DFT results

WC run on Cu₅InGe [P4/mmm] finished: calculated band gap = 0.00 eV
DFT-PBEsol run on W₃Zn [Pm3̄n] finished: calculated band gap = 0.00 eV
r2SCAN+SOC run on delafossite PdCoO₂, -0.8% equibiaxial strain in (101̄0) finished: calculated band gap = 0.00 eV; vs expt.: unstrained PdCoO2 (R-3m): band gap 0 eV (a metal, no gap)
AM05 run on MoPd₄ [R3̄m] finished: calculated band gap = 0.00 eV
DFT-PBEsol run on K4SiGeSb4 [I222], on the lattice of K4SiGeAs4 (remark: doubtful: the gap is so narrow that the bands may be crossed or inverted) finished: calculated band gap = 0.03 eV
WC run on ordered In₀.₅Al₁.₅Ru [P4/mmm] finished: calculated band gap = 0.00 eV
DFT-HSE06 run on BaCd₂N₂ [P3̄m1] finished: calculated band gap = 0.76 eV
r2SCAN+D3(BJ) run on TaW2C2 [Immm] finished: calculated band gap = 0.00 eV
DFT-r2SCAN run on In₃Al₂As₂Bi₃ [Imm2] finished: calculated band gap = 0.00 eV
PBEsol+DMFT run on MoCoPt2 [Cmcm] finished: calculated band gap = 0.00 eV
DFT-PBEsol run on NaIn₂I₃ [Immm], -1.5% equibiaxial strain in (010) finished: calculated band gap = 1.29 eV
PBE0 run on Li2BaS2 [P-3m1] finished: calculated band gap = 4.53 eV
DFT-HSE06 run on ordered SrSe₀.₂₅S₀.₇₅ [Cmmm] finished: calculated band gap = 3.31 eV
HSE06@PBE run on fluorite-type strontium chloride [Fm3̄m], (001) plane strained biaxially by -4.5%, remaining dimensions unchanged finished: calculated band gap = 6.61 eV; vs expt.: unstrained SrCl2 (Fm-3m): band gap 7.5 eV (Cl K and L2)
PBEsol+D3 run on Rb₃K₃Hg₃Te₂Se [Imm2], external pressure of 2 GPa finished: calculated band gap = 1.83 eV
DFT-PBEsol run on Cu₂SnO₂ [C2/c] finished: calculated band gap = 0.31 eV
HISS run on GaBr₂I [P6₃/mmc], -1.5% equibiaxial strain in (112̄0) finished: calculated band gap = 2.14 eV
DFT-HSE06 run on BaSrCu₂S₂F₂ [P4mm] finished: calculated band gap = 2.90 eV
rev-vdW-DF2 run on RuPt2Zn [I-4m2] finished: calculated band gap = 0.00 eV
DFT-HSE06 run on Mg6SeTe5 [R3], +3% biaxial strain in the (10-10) plane finished: calculated band gap = 2.79 eV
DFT-HSE06 run on In₄AlP₄Sb [Imm2], +1.5% [010] uniaxial strain, lateral dimensions fixed finished: calculated band gap = 0.92 eV
M08-HX run on NaAg₃ZrSe₄ [P4̄3m], -2% equibiaxial strain in (111) finished: calculated band gap = 4.33 eV
DD-RSH-CAM run on KMgCuS₂ [P2/c] finished: calculated band gap = 4.89 eV
MS2 run on Ag2Sc2SSe3 [C2] finished: calculated band gap = 1.87 eV
r2SCAN0 run on K₅H₄F [R3̄m], +1.2% shear, axes [0001] and [112̄0] finished: calculated band gap = 5.50 eV
DFT-HSE06 run on Nb₂WMoC₄ [P3m1] finished: calculated band gap = 0.00 eV
TM run on B-type scandium oxide [C2/m] finished: calculated band gap = 3.63 eV; vs expt.: Sc2O3 (Ia-3): band gap 6.0 eV (approximate)
TPSSh run on In2GaAl2P5 [I-4m2] finished: calculated band gap = 2.14 eV
MS2 run on HfGeO₄ (hafnium germanate) [Cmmm], external pressure of 5 GPa finished: calculated band gap = 2.04 eV
DFT-HSE06 run on NaBeAs [P-6m2] finished: calculated band gap = 1.04 eV
DFT-HSE06 run on Ge₅C [P2₁], +4.5% [010] uniaxial strain, lateral dimensions fixed (remark: doubtful: it relaxed to a cell whose proportions differ from the given one's by over 8%) finished: calculated band gap = 0.00 eV
LAK run on Cs₂Na₂Mg₄SbAs₃ [I4mm], (001) plane strained biaxially by -3.6%, remaining dimensions unchanged finished: calculated band gap = 1.41 eV